Computed values

Within PBEsol, hexagonal CdS ([11-20] axis strained uniaxially by -1.6%) is found to have a lattice constant a of 4.137 Å, a lattice constant c of 6.747 Å, a density of 4.856 g/cm³, a mean distance to the nearest neighbour of 2.520 Å, a shortest distance from S to its first shell of neighbours of 2.520 Å and a longest distance from S to its first shell of neighbours of 2.527 Å. In the lab, unstrained CdS (P63mc) shows a = 4.136, c = 6.714 Å. In the lab, unstrained CdS (hexagonal, P63mc) shows a density of 4.82 g/cm³ (298 K).

cubic spinel CdIn2O4 was studied in PBE, where its formation energy equals -1.46 eV per atom.

MgZnO2 [Cm] was studied in SevenNet-0 (machine-learned potential), where its energy relative to the Cm order with 56% unlike pairs equals -1.987 meV/atom.

Within GFN1-xTB (tight binding), ordered InP0.4As0.6 [Imm2, No. 44] ((010) biaxial strain, ε = +0.75%) is found to have a volume of 27.6 Å³ per atom.

TiCo2Al2 [I4/mmm, No. 139] was studied in PBE, where its volume equals 13.4 Å³ per atom.

GeBiInS4 [I-4m2, No. 119] was studied in LDA, where its density equals 5.711 g/cm³, its mean distance to the nearest neighbour equals 2.641 Å, its lattice constant a equals 5.400 Å, its lattice constant c equals 10.46 Å and its mean distance from the In site to its 6 nearest neighbours equals 2.660 Å.

Within PBEsol, Sr2ZnReO6 [Fm-3m, No. 225] is found to have a density of states within about 0.2 eV of the Fermi level of 0.430 states/eV per atom, a spin polarisation near the Fermi level of 69.53 % and a largest spin moment on one atom of 0.571 μB.

Within mBJ, InGaAlSb3 [Cm, No. 8] is found to have a calculated band gap of 0.43 eV.